Computed values

| formula | space group | case | functional | remark | calculated energy gap [eV] | experiment |
|---|---|---|---|---|---|---|
| Ag2BaS4Sn | I222 | -3.6% uniaxial deformation along [010] | evGW@r2SCAN | - | 1.7 | unstrained Ag2BaS4Sn (orthorhombic, I222): band gap = 1.88 eV (single crystal) |
| W2Mo4RuCu | Pmmm | - | DFT-HSE06 | - | 0.0 | - |
| AlAsSeZn | R3m | -1.5% biaxial strain parallel to (0001) | DFT-r2SCAN | - | 2.0 | - |
| PtSrZn | P4/nmm | - | DFT (LDA) | - | 0.0 | - |
| Al3NP2 | P-4m2 | under uniaxial strain of +3% in the [001] direction, other dimensions fixed | DFT (LDA) | - | 0.2 | - |
| B2Si3GeP2 | C2 | - | DFT-PBEsol | - | 0.3 | - |
| chalcopyrite ZnSnP2 | I-42d | at 3 GPa | DFT-PBEsol | - | 1.0 | ZnSnP2 (I-42d) at ambient pressure: band gap = 1.66 eV |
| YScGe2O7 | C2 | -1.6% biaxial strain in the (001) plane | mBEEF | - | 5.1 | - |
| Pb5SnTe6 | C2/m | +2.25% biaxial strain parallel to (100) | DFT-HSE06 | - | 0.8 | - |
| AlGa2Pt2 | P-3m1 | - | rSCAN | - | 0.0 | - |
| AgZn2I5 | P1 | at 4.5 GPa | DFT-HSE06 | - | 3.2 | - |
| Cl6Rb2Ti | P-3m1 | same cell size and shape as Cs2TiCl6 | DFT-HSE06 | - | 3.5 | - |
| TaV3O10 | P1 | - | DFT-HSE06 | - | 3.3 | - |
| KS2Sb | C2/c | +0.75% uniaxial deformation along [010] | DFT-HSE06 | - | 2.3 | unstrained KS2Sb (C2/c): band gap = 1.67 eV (polycrystal, 300 K, database entry flagged as not calculated) |
| antiperovskite Sr3SnO | Pm-3m | +2.4% biaxial strain in the (001) plane | HSEsol | - | 0.0 | - |
| CdHg2S4Zn | R3m | - | HISS+SOC | - | 1.6 | - |
| AlAu2Cu9 | P-3m1 | - | DFT-PBEsol | - | 0.0 | - |
| Al4Co5Ge | P4/mmm | +1% uniaxial deformation along [001] | DFT-r2SCAN | - | 0.0 | - |
| ferroelectric LiNbO3 | R3c | +3.6% shear strain between [0001] and [1-100] | HISS | - | 5.8 | unstrained LiNbO3 (R3c): band gap = 4.0 eV (approximate value) |
| Cd4Hg2S4TeSe | P1 | - | M08-HX | - | 3.4 | - |
| AlLa3O | Pm-3m | shear strain of +1.12% between the [110] and [001] directions | mBEEF | - | 0.0 | - |
| Cs2O4Te | I4/mmm | - | DFT-PBEsol | doubtful: two programs disagree under PBEsol | 0.9 | - |
| CSiTi2 | P4/mmm | +1% uniaxial deformation along [100] | DFT-HSE06 | - | 0.0 | - |
| Al3In4P6Sb | Cm | shear strain of +3% between the [001] and [010] directions | DFT-r2SCAN | - | 1.5 | - |